nickel hafnium chloride NiHfCl$_{6}$ (space group No. 163)
functional: r2SCAN+rVV10
remark: without scattering by spins
BTE-calculated LTC along the a axis at 300 K using r2SCAN: 3.02 W/mK
r2SCAN lattice thermal conductivity κ$_{L}$ in the b direction at 300 K from the phonon Boltzmann equation: 3.02 W/mK
c-axis lattice thermal conductivity at 300 K from the Boltzmann transport equation with r2SCAN: 0.77 W/mK
average lattice thermal conductivity κ$_{L}$ at 300 K without isotope scattering (Boltzmann transport equation, r2SCAN): 2.29 W/mK
maximum over directions of the lattice thermal conductivity (LTC) at 300 K using r²SCAN with a dispersion correction: 3.0 W/mK

magnesium molybdenum sulfide MgMo$_{3}$S$_{4}$ (space group No. 2)
functional: r2SCAN
BTE-calculated LTC along the a axis at 300 K using r2SCAN: 2.11 W/mK
r2SCAN lattice thermal conductivity κ$_{L}$ in the b direction at 300 K from the phonon Boltzmann equation: 2.16 W/mK
c-axis lattice thermal conductivity at 300 K from the Boltzmann transport equation with r2SCAN: 2.63 W/mK
MFP below which phonons contribute 50% of κ$_{lat}$ at 300 K (r²SCAN, BTE): 36.0 nm
average lattice thermal conductivity κ$_{L}$ at 300 K without isotope scattering (Boltzmann transport equation, r2SCAN): 2.30 W/mK
relative weight of four-phonon processes in the scattering of heat-conducting phonons at 300 K (r2SCAN Boltzmann transport): 16.5 %

InSbTe$_{2}$ (space group No. 160)
functional: r2SCAN+rVV10
remark: without scattering by electrons
BTE-calculated LTC along the a axis at 300 K using r2SCAN: 0.77 W/mK
r2SCAN lattice thermal conductivity κ$_{L}$ in the b direction at 300 K from the phonon Boltzmann equation: 0.77 W/mK
c-axis lattice thermal conductivity at 300 K from the Boltzmann transport equation with r2SCAN: 0.39 W/mK
average lattice thermal conductivity κ$_{L}$ at 300 K without isotope scattering (Boltzmann transport equation, r2SCAN): 0.65 W/mK
lattice thermal conductivity along the most conductive direction at 300 K (BTE, r2SCAN): 0.77 W/mK

silver zinc aluminum telluride AgZn$_{2}$AlTe$_{4}$ (space group No. 121)
functional: r2SCAN
BTE-calculated LTC along the a axis at 300 K using r2SCAN: 4.68 W/mK
r2SCAN lattice thermal conductivity κ$_{L}$ in the b direction at 300 K from the phonon Boltzmann equation: 4.68 W/mK
c-axis lattice thermal conductivity at 300 K from the Boltzmann transport equation with r2SCAN: 4.17 W/mK
MFP below which phonons contribute 50% of κ$_{lat}$ at 300 K (r²SCAN, BTE): 150.3 nm
average lattice thermal conductivity κ$_{L}$ at 300 K without isotope scattering (Boltzmann transport equation, r2SCAN): 4.56 W/mK
relative weight of four-phonon processes in the scattering of heat-conducting phonons at 300 K (r2SCAN Boltzmann transport): 20.1 %

Ag2CdGeTe2S2 (space group C2)
functional: r2SCAN
BTE-calculated LTC along the a axis at 300 K using r2SCAN: 0.47 W/mK
r2SCAN lattice thermal conductivity κ$_{L}$ in the b direction at 300 K from the phonon Boltzmann equation: 0.49 W/mK
c-axis lattice thermal conductivity at 300 K from the Boltzmann transport equation with r2SCAN: 0.52 W/mK
MFP below which phonons contribute 50% of κ$_{lat}$ at 300 K (r²SCAN, BTE): 17.3 nm
average lattice thermal conductivity κ$_{L}$ at 300 K without isotope scattering (Boltzmann transport equation, r2SCAN): 0.50 W/mK
relative weight of four-phonon processes in the scattering of heat-conducting phonons at 300 K (r2SCAN Boltzmann transport): 28.7 %

Ba3Sb2P (space group P-62m)
functional: r2SCAN
BTE-calculated LTC along the a axis at 300 K using r2SCAN: 1.62 W/mK
r2SCAN lattice thermal conductivity κ$_{L}$ in the b direction at 300 K from the phonon Boltzmann equation: 1.62 W/mK
c-axis lattice thermal conductivity at 300 K from the Boltzmann transport equation with r2SCAN: 2.01 W/mK
MFP below which phonons contribute 50% of κ$_{lat}$ at 300 K (r²SCAN, BTE): 27.9 nm
average lattice thermal conductivity κ$_{L}$ at 300 K without isotope scattering (Boltzmann transport equation, r2SCAN): 1.76 W/mK
relative weight of four-phonon processes in the scattering of heat-conducting phonons at 300 K (r2SCAN Boltzmann transport): 5.8 %

tetragonal silver gallium sulfide
functional: r2SCAN+rVV10
BTE-calculated LTC along the a axis at 300 K using r2SCAN: 0.97 W/mK
r2SCAN lattice thermal conductivity κ$_{L}$ in the b direction at 300 K from the phonon Boltzmann equation: 0.97 W/mK
c-axis lattice thermal conductivity at 300 K from the Boltzmann transport equation with r2SCAN: 0.85 W/mK
MFP below which phonons contribute 50% of κ$_{lat}$ at 300 K (r²SCAN, BTE): 5.9 nm
average lattice thermal conductivity κ$_{L}$ at 300 K without isotope scattering (Boltzmann transport equation, r2SCAN): 0.93 W/mK
relative weight of four-phonon processes in the scattering of heat-conducting phonons at 300 K (r2SCAN Boltzmann transport): 34.0 %
observed: thermal conductivity 1.5 W/(m K) (in the basal plane, 300 K), thermal conductivity 1.4 W/(m K) (along c, 300 K)

boron subphosphide (B$_{6}$P) (space group No. 166)
functional: r2SCAN
BTE-calculated LTC along the a axis at 300 K using r2SCAN: 209.30 W/mK
r2SCAN lattice thermal conductivity κ$_{L}$ in the b direction at 300 K from the phonon Boltzmann equation: 209.30 W/mK
c-axis lattice thermal conductivity at 300 K from the Boltzmann transport equation with r2SCAN: 188.66 W/mK
MFP below which phonons contribute 50% of κ$_{lat}$ at 300 K (r²SCAN, BTE): 525.5 nm
average lattice thermal conductivity κ$_{L}$ at 300 K without isotope scattering (Boltzmann transport equation, r2SCAN): 227.45 W/mK
relative weight of four-phonon processes in the scattering of heat-conducting phonons at 300 K (r2SCAN Boltzmann transport): 0.9 %
observed: thermal conductivity 0.38 W/(cm K) (rhombohedral)

lanthanum tantalum nitride LaTaN$_{3}$ (space group No. 14)
functional: r2SCAN
BTE-calculated LTC along the a axis at 300 K using r2SCAN: 5.52 W/mK
r2SCAN lattice thermal conductivity κ$_{L}$ in the b direction at 300 K from the phonon Boltzmann equation: 4.65 W/mK
c-axis lattice thermal conductivity at 300 K from the Boltzmann transport equation with r2SCAN: 6.78 W/mK
MFP below which phonons contribute 50% of κ$_{lat}$ at 300 K (r²SCAN, BTE): 24.0 nm
average lattice thermal conductivity κ$_{L}$ at 300 K without isotope scattering (Boltzmann transport equation, r2SCAN): 5.37 W/mK
relative weight of four-phonon processes in the scattering of heat-conducting phonons at 300 K (r2SCAN Boltzmann transport): 6.9 %

1T-tin diselenide (space group No. 164)
functional: r2SCAN+rVV10
BTE-calculated LTC along the a axis at 300 K using r2SCAN: 9.68 W/mK
r2SCAN lattice thermal conductivity κ$_{L}$ in the b direction at 300 K from the phonon Boltzmann equation: 9.68 W/mK
c-axis lattice thermal conductivity at 300 K from the Boltzmann transport equation with r2SCAN: 1.49 W/mK
MFP below which phonons contribute 50% of κ$_{lat}$ at 300 K (r²SCAN, BTE): 31.6 nm
average lattice thermal conductivity κ$_{L}$ at 300 K without isotope scattering (Boltzmann transport equation, r2SCAN): 7.09 W/mK
relative weight of four-phonon processes in the scattering of heat-conducting phonons at 300 K (r2SCAN Boltzmann transport): 5.0 %
observed: thermal conductivity 6.9 W/(m K) (single crystal, in the basal plane, 300 K, laser flash), thermal conductivity 0.9 W/(m K) (single crystal, along c, 300 K, laser flash)

wakefieldite (yttrium orthovanadate)
functional: r2SCAN+rVV10
BTE-calculated LTC along the a axis at 300 K using r2SCAN: 8.32 W/mK
r2SCAN lattice thermal conductivity κ$_{L}$ in the b direction at 300 K from the phonon Boltzmann equation: 8.32 W/mK
c-axis lattice thermal conductivity at 300 K from the Boltzmann transport equation with r2SCAN: 10.78 W/mK
MFP below which phonons contribute 50% of κ$_{lat}$ at 300 K (r²SCAN, BTE): 25.7 nm
average lattice thermal conductivity κ$_{L}$ at 300 K without isotope scattering (Boltzmann transport equation, r2SCAN): 9.15 W/mK
relative weight of four-phonon processes in the scattering of heat-conducting phonons at 300 K (r2SCAN Boltzmann transport): 9.1 %
observed: thermal conductivity 8.9 W/(m K) (in the basal plane, 295 K, quasi-one-dimensional flash method), thermal conductivity 9.5 W/(m K) (single crystal, along c, undoped, approximate literature average)

Zn3TeS2 (space group Cc)
functional: r2SCAN
BTE-calculated LTC along the a axis at 300 K using r2SCAN: 14.67 W/mK
r2SCAN lattice thermal conductivity κ$_{L}$ in the b direction at 300 K from the phonon Boltzmann equation: 12.56 W/mK
c-axis lattice thermal conductivity at 300 K from the Boltzmann transport equation with r2SCAN: 13.84 W/mK
MFP below which phonons contribute 50% of κ$_{lat}$ at 300 K (r²SCAN, BTE): 219.0 nm
average lattice thermal conductivity κ$_{L}$ at 300 K without isotope scattering (Boltzmann transport equation, r2SCAN): 14.42 W/mK
relative weight of four-phonon processes in the scattering of heat-conducting phonons at 300 K (r2SCAN Boltzmann transport): 16.9 %

HfZrO4 (space group P21/c)
functional: r2SCAN
BTE-calculated LTC along the a axis at 300 K using r2SCAN: 13.92 W/mK
r2SCAN lattice thermal conductivity κ$_{L}$ in the b direction at 300 K from the phonon Boltzmann equation: 12.85 W/mK
c-axis lattice thermal conductivity at 300 K from the Boltzmann transport equation with r2SCAN: 15.22 W/mK
MFP below which phonons contribute 50% of κ$_{lat}$ at 300 K (r²SCAN, BTE): 32.3 nm
average lattice thermal conductivity κ$_{L}$ at 300 K without isotope scattering (Boltzmann transport equation, r2SCAN): 14.55 W/mK
relative weight of four-phonon processes in the scattering of heat-conducting phonons at 300 K (r2SCAN Boltzmann transport): 5.7 %

wolframite-type scandium tantalate (space group No. 13)
functional: r2SCAN
BTE-calculated LTC along the a axis at 300 K using r2SCAN: 9.74 W/mK
r2SCAN lattice thermal conductivity κ$_{L}$ in the b direction at 300 K from the phonon Boltzmann equation: 6.75 W/mK
c-axis lattice thermal conductivity at 300 K from the Boltzmann transport equation with r2SCAN: 11.86 W/mK
MFP below which phonons contribute 50% of κ$_{lat}$ at 300 K (r²SCAN, BTE): 41.7 nm
average lattice thermal conductivity κ$_{L}$ at 300 K without isotope scattering (Boltzmann transport equation, r2SCAN): 9.46 W/mK
relative weight of four-phonon processes in the scattering of heat-conducting phonons at 300 K (r2SCAN Boltzmann transport): 3.2 %

silver magnesium indium telluride AgMgInTe$_{3}$ (space group No. 8)
functional: r2SCAN+rVV10
BTE-calculated LTC along the a axis at 300 K using r2SCAN: 1.56 W/mK
r2SCAN lattice thermal conductivity κ$_{L}$ in the b direction at 300 K from the phonon Boltzmann equation: 1.88 W/mK
c-axis lattice thermal conductivity at 300 K from the Boltzmann transport equation with r2SCAN: 1.61 W/mK
MFP below which phonons contribute 50% of κ$_{lat}$ at 300 K (r²SCAN, BTE): 50.0 nm
average lattice thermal conductivity κ$_{L}$ at 300 K without isotope scattering (Boltzmann transport equation, r2SCAN): 1.69 W/mK
relative weight of four-phonon processes in the scattering of heat-conducting phonons at 300 K (r2SCAN Boltzmann transport): 32.2 %

Te$_{2}$BrCl (space group No. 12)
functional: r2SCAN+rVV10
BTE-calculated LTC along the a axis at 300 K using r2SCAN: 0.59 W/mK
r2SCAN lattice thermal conductivity κ$_{L}$ in the b direction at 300 K from the phonon Boltzmann equation: 1.83 W/mK
c-axis lattice thermal conductivity at 300 K from the Boltzmann transport equation with r2SCAN: 0.44 W/mK
MFP below which phonons contribute 50% of κ$_{lat}$ at 300 K (r²SCAN, BTE): 7.0 nm
average lattice thermal conductivity κ$_{L}$ at 300 K without isotope scattering (Boltzmann transport equation, r2SCAN): 0.98 W/mK
relative weight of four-phonon processes in the scattering of heat-conducting phonons at 300 K (r2SCAN Boltzmann transport): 13.2 %